{"formula": "hexagonal MnCoB", "sg": "P-62m, #189", "xc": "DFT-PBE", "computed VBM–CBM gap [eV]": 0.0}
{"formula": "orthorhombic TaNi3Al2", "sg": "Cmmm, #65", "xc": "DFT-r2SCAN", "average volume per atom [Å³/atom]": 13}
{"formula": "TlIn3Se4", "sg": "I422", "xc": "DFT-HSE06", "computed Eg^dir [eV]": 0.75}
{"formula": "LaZnSb2", "sg": "P4/nmm", "xc": "r²SCAN+rVV10", "average volume per atom [Å³/atom]": 26}
{"formula": "trigonal Rb2In4O7", "sg": "P-31m, #162", "xc": "DFT-r2SCAN", "net magnetic moment μ [Bohr magnetons per atom]": 0.0}
{"formula": "KRh3GeAs2", "sg": "Immm", "xc": "the learned potential PET-MAD, at its own relaxed structure and not DFT's", "volume after relaxation with a machine-learning potential only [Å³/atom]": 23.22, "MLIP formation energy of the MLIP-relaxed structure [eV atom⁻¹]": -0.581, "MLIP hull distance at the MLIP-optimized geometry [meV per atom]": 89}
{"formula": "tetragonal LaBi2O4Cl", "sg": "P4/mmm, #123", "xc": "DFT-PBE", "computed Eg^dir [eV]": 1.65, "experimental value": "LaBi2O4Cl (P21/c): band gap 2.79 eV (powder, optical absorption edge)"}
{"formula": "Cs5AgTe2Se", "sg": "Cccm", "xc": "DFT-HSE06", "computed Eg^dir [eV]": 2.32}